First-principles data

* copper silicide CuSi$_{2}$ (Fm$\bar{3}$m): AM05 formation energy per atom 0.10 eV per atom
* ordered ScClI$_{0.5}$Br$_{1.5}$ (P1): PET-MAD-S 1.6+D3(BJ) (machine-learned potential) cell volume per atom 31.3 A^3/atom
* ordered Cd$_{0.75}$Hg$_{0.25}$S$_{0.75}$Se$_{0.25}$ (P3m1): PET-OMAD-S+D3(BJ) (machine-learned potential) frequency of the lowest Γ-point optical mode (negative values denote imaginary frequencies) 21.94 1/cm, lattice thermal conductivity (κ$_{xx}$ + κ$_{yy}$ + κ$_{zz}$)/3 at 300 K 1.802 W m⁻¹ K⁻¹, κ$_{ph}$(300 K) perpendicular to the c axis 2.155 W m⁻¹ K⁻¹, κ$_{L}$ along the c axis at 300 K 1.096 W m⁻¹ K⁻¹, average lattice thermal conductivity of the isotopically pure crystal at 300 K 1.829 W m⁻¹ K⁻¹
* rock-salt GaN, ε = +2% along [001], all other strain components zero: PBEsol theoretical smallest direct gap 2.429 eV; vs measured: unstrained GaN (P63mc): band gap 3.4 eV (bulk)
* strontium cobalt germanide SrCo$_{2}$Ge$_{2}$ (I4/mmm): PBEsol density of states within about 0.2 eV of the Fermi energy 0.474 states/eV per atom
* Cl$_{2}$CsI$_{2}$KPd (P2/m): WC (remark: doubtful) electron band mass 0.67 m_0
* ordered In$_{0.8}$Ga$_{0.2}$P$_{0.4}$Sb$_{0.6}$ (R3m), ε$_{biax}$ = +1% in the (0001) plane: TM cell volume per atom 29.8 A^3/atom
* CaHgI2 (R-3m), +3% (11-20) biaxial strain: r2SCAN frequency of the lowest Γ-point optical mode (negative values denote imaginary frequencies) 12.36 1/cm, direction-averaged optical dielectric constant 3.405, mean long-wavelength refractive index 1.845
* W-Ag-Rh compound W$_{2}$AgRh (Pmm2): PBEsol density of states within about 0.2 eV of the Fermi energy 0.683 states/eV per atom, mean magnitude of the group velocity on the Fermi surface 4.062 10⁵ m/s, polycrystalline shear modulus in the Voigt-Reuss-Hill approximation 109.2 GPa, polycrystalline Young's modulus (Hill) 288.7 GPa, isotropically averaged Drude plasma energy 4.888 eV, ρ$_{0λ}$ averaged over transport directions 9.799 10⁻¹⁶ Ω m²
* Cl$_{2}$Mg$_{2}$S (P$\bar{3}$m1): HSE06+D3(BJ) theoretical smallest direct gap 5.632 eV
* Pd-Au-In-Sn compound Pd$_{2}$Au$_{8}$InSn (P$\bar{1}$): HSEsol cell volume per atom 17.1 A^3/atom
* potassium niobium oxide KNbO$_{3}$ (P4mm): optB88-vdW (remark: without LO-TO splitting) highest-frequency Γ mode without LO–TO splitting 573 1/cm; vs measured: KNbO3 (orthorhombic perovskite, Amm2): highest zone-centre phonon 600 cm⁻¹ (ceramic, 300 K, Raman)
* B$_{2}$C$_{8}$HgN$_{8}$ (P$\bar{3}$m1), ε$_{biax}$ = +3% in the (0001) plane: MVS theoretical band-gap energy 5.89 eV
* A15 PtTi$_{3}$, ε$_{biax}$ = +1% in the (111) plane: PET-OMAD-S (machine-learned potential) cell volume per atom 15.6 A^3/atom; vs measured: unstrained PtTi3 (Pm-3n): volume 15.91 Å³/atom (diffraction)
* As$_{2}$Ba$_{3}$N$_{8}$O$_{6}$P$_{4}$ (P$\bar{1}$): r2SCANh theoretical smallest direct gap 5.223 eV
* Sc2P (P4/nmm): BEEF-vdW density of states within about 0.2 eV of the Fermi energy 0.770 states/eV per atom